DFT (r2SCAN) gives Al8N4AsP3 [Cm, No. 8] (+2.25% uniaxial strain along [010]) a strain energy of 4.618 meV per atom and a uniaxial normal stress (compression negative) of 4.395 GPa.

DFT (PBEsol) predicts that Al2SiO5 [Cmcm, No. 63] has a hole conductivity effective mass (directional harmonic mean) of 2.131 mₑ, an arithmetic mean of the Voigt and Reuss shear moduli of 122.3 GPa, an aggregate Young's modulus Y (VRH) of 310.1 GPa, a ν_VRH of 0.268 and a vL (polycrystal) of 10.32 km s⁻¹. Experiment gives Al2SiO5 (andalusite, Pnnm) a longitudinal speed of sound of 9.573 km/s (single crystal, Reuss average of single-crystal stiffnesses, Brillouin scattering). Experiment gives Al2SiO5 (sillimanite, Pnma) a shear modulus of 92.9 GPa, a Young's modulus of 235.9 GPa and a Poisson's ratio of 0.2705 (single crystal, isotropic average).

DFT (r2SCAN) predicts that ordered AlP0.8Sb0.2 [R3m, No. 160] (+1.5% uniaxial strain along [0001], other dimensions held) has a strain energy of 2.550 meV per atom and a uniaxial normal stress (compression negative) of 2.426 GPa.

r2SCAN+rVV10 gives V3Ta5 [P4/mmm, No. 123] a density of states N(E) averaged over approximately EF ± 0.2 eV of 1.558 states/eV per atom.

optPBE-vdW predicts that NbV3Se6Te2 [P3m1, No. 156] has a density of states N(E) averaged over approximately EF ± 0.4 eV of 0.550 states/eV per atom, a spin polarisation near the Fermi level of -13.71 % and a max. atomic spin moment ms of 1.016 μB.

PET-OMat-S (machine-learned potential) predicts that Mn4GeC2As [P-6m2, No. 187] has an average volume per atom of 11.4 Å^3/atom.

DFT (LDA) predicts that Ti6MoFe [I4/mmm, No. 139] (remark: doubtful: it includes the strain energy of another functional's geometry) has a heat of formation of -0.10 eV per atom.

DFT (LDA) predicts that C2P2O6Te2 [C2/c, No. 15] (at 6 GPa) has a conduction-band effective mass of 0.65 mₑ.

HSE12 predicts that CrMnCo4Al2 [R-3m] has a calculated energy band gap of 0.00 eV.

DFT (LDA) predicts that VP4 (vanadium tetraphosphide) [C2/c, No. 15] has a density of states N(E) averaged over approximately EF ± 0.2 eV of 0.480 states/eV per atom.

DFT (r2SCAN) gives Li7Nb12N24 [P-1] (on the lattice of Li7Nb12O24) a density of states N(E) averaged over approximately EF ± 0.4 eV of 0.229 states/eV per atom, an arithmetic mean of the Voigt and Reuss shear moduli of 42.73 GPa, an aggregate Young's modulus Y (VRH) of 115.7 GPa, a ν_VRH of 0.354, a vL (polycrystal) of 5.963 km s⁻¹ and an isotropic aggregate VS of 2.834 km s⁻¹.

GAM gives ordered GaAs0.5P0.5 [Pmc21, No. 26] a calculated energy band gap of 0.94 eV. Experimentally, GaAs0.5P0.5 (alloy, F-43m) has a band gap of 2.0 eV (300 K).

HSE06+BSE predicts that Sr2GeO4 (strontium orthogermanate) [Fddd, No. 70] (+1.6% uniaxial strain along [100]) has a n_BSE(589 nm) of 1.863.

HSE06@PBE predicts that BaSrO2 [P-6m2] (+2% uniaxial strain along [11-20], other dimensions held) has a calculated energy band gap of 4.27 eV.

r2SCAN+D3(BJ) gives MgIn2SnN4 [I-42m, No. 121] a calculated minimum direct energy gap of 0.670 eV.

MACE-MPA-0 (machine-learned potential) gives Pd5Si2 [C2/c, No. 15] (at 8 GPa) an average volume per atom of 14.2 Å^3/atom.

MACE-MPA-0 (machine-learned potential) predicts that ordered GaAs0.5Sb0.5 [R3m, No. 160] (+1% biaxial strain in the (10-10) plane) has a strain energy of 1.598 meV per atom and a mean in-plane stress σ∥ (positive = tensile) of 0.951 GPa.

DFT (r2SCAN) gives In3AlAs2Sb2 [Pmm2, No. 25] an average volume per atom of 30.2 Å^3/atom.

mBEEF predicts that HgGeBi2 [I-42d] (+1.6% uniaxial strain along [110]) has a density of states N(E) averaged over approximately EF ± 0.2 eV of 0.180 states/eV per atom.

PBEsol+SOC predicts that AlMo [R-3m, No. 166] has an average volume per atom of 15.3 Å^3/atom.

hybrid DFT (HSE06) gives Pd6AuCu [P4/mmm] a calculated energy band gap of 0.00 eV.

DFT (PBEsol) gives Ca2SeF2 [P-3m1] (on the lattice of Ca2SF2) (remark: doubtful) a hole conductivity effective mass (directional harmonic mean) of 0.826 mₑ.

DFT (r2SCAN) gives 9R-zinc sulfide an average volume per atom of 19.6 Å^3/atom. In the lab, ZnS (16-layer polytype, P63mc) shows a volume of 19.78 Å³/atom (diffraction).

PET-OMat-S+D3(BJ) (machine-learned potential) predicts that LiCd2GaSe3S [P1, No. 1] has an isotropic aggregate VS of 1.804 km s⁻¹ and a Debye temperature from elastic constants of 206.9 K.